At the Boltzmann equation in PET-MAD, on a structure that the potential relaxed and DFT didn't level, O₈Pt₃Zn₂ (R3̄m, No. 166) (temperature: 300) shows a coherence fraction κ_C/κ_L at 300 K (MLIP, BTE) of 1.30 %, a τ_4ph⁻¹/τ_tot⁻¹ for heat-carrying phonons at T = 300 K (machine-learned potential, Boltzmann equation) of 4.8 %, a phonon MFP at 50% of cumulative κ_L at 300 K from the Boltzmann transport equation with an MLIP of 153.8 nm, a phonon thermal conductivity along a at 300 K from the BTE with MLIP force constants of 31.23 W/(m K), a b-axis lattice thermal conductivity at 300 K (machine-learned interatomic potential, phonon BTE) of 31.23 W/(m K) and a c-axis lattice thermal conductivity at 300 K from the Boltzmann transport equation with a machine-learned potential of 6.85 W/(m K). According to DFT-PBEsol, BeCaGe (P6₃/mmc, No. 194) has a ΔE_f of -0.45 eV per atom. At the Boltzmann equation in PET-MAD, on a structure that the potential relaxed and DFT didn't level, TlPbCuGeO4 (P21/c) (temperature: 300) shows an average phonon thermal conductivity at 300 K from Boltzmann transport with an ML potential of 0.49 W/(m K), a maximum directional lattice thermal conductivity κ_lat at T = 300 K (BTE with MLIP force constants) of 0.73 W/(m K), a lowest directional lattice thermal conductivity at 300 K from the Boltzmann transport equation with a machine-learning interatomic potential of 0.31 W/(m K), an anisotropy factor κ_lat(max)/κ_lat(min) at T = 300 K from the BTE with MLIP force constants of 2.35, an average isotopically pure lattice thermal conductivity at 300 K (BTE, machine-learning potential) of 0.49 W/(m K) and a MLIP-predicted mean relative line width of the phonon modes at 300 K from the Peierls-Boltzmann equation of 5.43 %. According to r²SCAN+rVV10, a (101) slab of FLa₃N₄Ru (I4/mcm, No. 140) has a vacuum work function of 2.89 eV. According to DFT (r2SCAN), CCaO₃Y₃ (Pm3̄m, No. 221) has a spectral width of the transparent region above the lowest plasmon frequency of 0.00 eV, a width of the photon-energy interval showing hyperbolic behaviour of 0.00 eV, a chroma C* of 5, a L* of 51, a color coordinate a* of -5 and a CIELAB yellow-blue coordinate b* of 2. According to r²SCAN+U, a (001) slab of orthoferrite FeO₃Sm (Pnma, No. 62) has a surface energy σ of 1.46 J/m^2. According to DFT (r2SCAN), B₄NbSc (Immm, No. 71) has a lowest principal value of ρ_e-ph at 300 K from the r2SCAN functional of 7.70 μΩ-cm, a resistivity ratio of the least conductive to the most conductive direction at the r2SCAN level of 1.09, a phonon-limited electrical resistivity at 77 K from the Ziman formula of 0.41 μΩ-cm, a temperature coefficient of resistivity (TCR) due to electron-phonon scattering at 300 K, calculated with r2SCAN of 0.511 % per K, a Drude relaxation time at 300 K (r2SCAN) of 33.8 fs and a ħω_p (r²SCAN) of 4.24 eV. At the DFT (r2SCAN) level, a (010) slab of BCuS₂ (Pna2₁, No. 33) shows a surface energy σ of 0.34 J/m^2. According to hybrid DFT (HSE06), O₂SnZn (Pnnm, No. 58) (carriers: electrons) has a smallest HSE06 direct gap between the first and second conduction bands near the band edge (up to 5 eV) of 0.04 eV and a limited electron density-of-states effective mass (HSE06) of 0.59 m0. At the DFT (r2SCAN) level, Hf₂N₆NbTi₃ (P4/mmm, No. 123) shows a volume per atom of 10.5 Å^3/atom. At the DFT (r2SCAN) level, ScGaO3 (C2/m) shows a compression modulus of 160 GPa. According to DFT (r2SCAN), BaCa3Sc2Ta2O12 (Pn-3) has an electronic dielectric constant of 4.38, a lowest zone-center optical phonon frequency of -76 1/cm and a highest phonon frequency at Γ with the non-analytical term correction of 814 1/cm. According to DFT (r2SCAN), CNb₃ (Pmmn, No. 59) has a clean-limit λ_L (r2SCAN, SOC-corrected where applicable) of 59 nm, a clean-limit coherence length (r2SCAN, with any SOC correction) of 2728 nm, an electron–phonon coupling constant times mean square phonon energy of 337 meV² and a logarithmic average phonon frequency ω_log in r2SCAN, including any spin-orbit correction of 21.4 meV. According to r²SCAN+rVV10, CuS₃TeTl (P2₁3, No. 198) has a ΔE_f of -0.16 eV per atom. At the DFT (r2SCAN) level, a (150) slab of β-BW (Cmcm, No. 63) shows a vacuum work function of 4.73 eV. According to hybrid DFT (HSE06), Ag₂NbO₆Ta (R3, No. 146) has a magnetic moment of 0.00 Bohr magnetons per atom. According to r²SCAN+rVV10, harmonic, AgI₆Ta (R3̄, No. 148) (element: Ag) has a 1D u_rms(Ag) at 298 K (r2SCAN+rVV10) of 0.215 angstrom. At the DFT (r2SCAN) level, NO₅Sc₆ (C2/m, No. 12) shows a ΔE_f of -3.02 eV per atom. At the a model fitted to full electron-phonon transport (PBEsol, on bands fitted to HSE06's) level, chalcopyrite CuAlS2 (I-42d) (carriers: electrons) shows a maximum n-type power factor (direction-averaged, from a model fitted to full matrix elements) of 9.0 μW/(cm K²). According to DFT (r2SCAN), AuBe₁₀Cu₄Ga₅S₂₀ (I4̄, No. 82) has a calculated band gap of 2.43 eV. According to DFT (r2SCAN), C₆HfN₃Sc₆Ta₂ (P3̄m1, No. 164) has a magnetic moment of 0.00 Bohr magnetons per atom. According to DFT (r2SCAN), Al₃Pd₄Zn (P4/mmm, No. 123) has a volume per atom of 14.1 Å^3/atom. According to r²SCAN+rVV10, In₃Nd₂O₉Y (P6₃cm, No. 185) has a ΔE_f of -2.84 eV per atom. According to hybrid DFT (HSE06), Ge3SiO8 (Cmmm) (temperature: 300) has a HSE06 lattice thermal conductivity κ_lat in the c direction at 300 K from the phonon Boltzmann equation of 48.10 W/(m K). According to HSE06, on the structure from r²SCAN, of the electrons alone, at long wavelengths, CaNb₂O₆ (C2/m, No. 12) has a birefringence at the HSE06 level of 0.186 and an index of refraction calculated with HSE06 of 1.936. As measured, CaNb2O6 (Pbcn) has a refractive index of 2.07 (along a, alpha index). According to DFT (r2SCAN), ZrBeSi (P63/mmc) has a minimum eigenvalue of the electron-phonon resistivity tensor ρ_e-ph at 300 K of 13.72 μΩ-cm, a ratio of the resistivity along the least conductive direction to that along the most conductive of 1.09, a ρ_ph(77 K) from Ziman's formula with r2SCAN of 1.23 μΩ-cm, a temperature coefficient of resistivity (TCR) due to electron-phonon scattering at 300 K, calculated with r2SCAN of 0.436 % per K, a Drude relaxation time at 300 K (r2SCAN) of 49.5 fs and a ħω_p (r²SCAN) of 2.61 eV. At the DFT (r2SCAN) level, Pt₂Ru (P6₃/mmc, No. 194) shows a magnetic moment of 0.00 Bohr magnetons per atom. According to Boltzmann equation in PBEsol, rhombohedral F₃Ga (temperature: 300) has an average lattice thermal conductivity at 300 K from the Boltzmann transport equation (PBEsol) of 8.89 W/(m K), a smallest eigenvalue of κ_lat (PBEsol, phonon BTE, T = 300 K) of 7.62 W/(m K), a lattice thermal conductivity anisotropy κ_max/κ_min at 300 K (PBEsol, BTE) of 1.50, an average phonon linewidth-to-frequency ratio at 300 K from the Boltzmann transport equation with PBEsol of 2.34 % and a coherence fraction κ_C/κ_L at 300 K (PBEsol, BTE) of 4.87 %. According to r²SCAN, of the electrons alone, at long wavelengths, HoLiMgN₄W (Pna2₁, No. 33) has a double refraction of 0.083 and a refr. index of 2.278. At the r²SCAN, of the electrons alone, at long wavelengths level, As₃GeNaSi₂ (P6₃, No. 173) shows a double refraction of 0.071 and a refr. index of 4.104. At the r²SCAN+rVV10 level, CsMo2O6 (R3m) shows a ΔE_f of -2.23 eV per atom. At the DFT (r2SCAN) level, P₂Ru₂Th (P3₂21, No. 154) shows a compression modulus of 183 GPa.